We ran HSE03 on the (100) surface of RuRh2Pt in I-4m2 (3.8 Å film) and found that its D(E) averaged from about 0.2 eV below to about 0.2 eV above EF is 1.395 states/eV per atom.

When Bi2Te2S (R-3m) is measured, the volume is 32.48 Å³/atom (diffraction). When monoclinic Bi2Te2S in C2/m, No. 12 is calculated with PET-OMAD-S+D3(BJ) (machine-learned potential), the volume is 29 Å³/atom.

When the (001) surface plane of orthorhombic VCoAs in Pnma, No. 62 (6.8 Å film) is calculated with LDA, the WF is 4.2 eV.

We ran r2SCAN+D3(BJ) on the (110) surface plane of tetragonal Ti4CO in I41md, No. 109 (7.4 Å film) (remark: doubtful: it includes the strain energy of another functional's geometry) and found that its surface energy σ is 3.2 J m⁻².

We ran optB88-vdW on monoclinic Mg3Rh2Zn4 in C2/m, No. 12 (remark: doubtful: it includes the strain energy of another functional's geometry) and found that its heat of formation is -0.4 eV per atom.

When Ag substituting for Cd (next to 4 S) in Mg2Cd3S4Te in I-4m2 (1 in 15) is calculated with r2SCAN+D3(BJ) (remark: doubtful: it includes the strain energy of another functional's geometry), the substitution energy is 2.1 eV.

We ran r2SCAN on a neutral Si-on-Co antisite in Sr2RuCoSi2 in P-4m2 (24-atom cell) and found that its average nearest-neighbor outward relaxation at the defect site is 0.185 angstrom and its maximum displacement of a host atom from its unrelaxed position is 0.208 angstrom.

We ran HSE06 on substitutional carbon on the nitrogen site in cubic RbVN2 in Fd-3m, No. 227 (1 in 16) and found that its computed largest energy gap near the Fermi level is 0.809 eV and its computed E_LUMO − E_HOMO is 0.000 eV.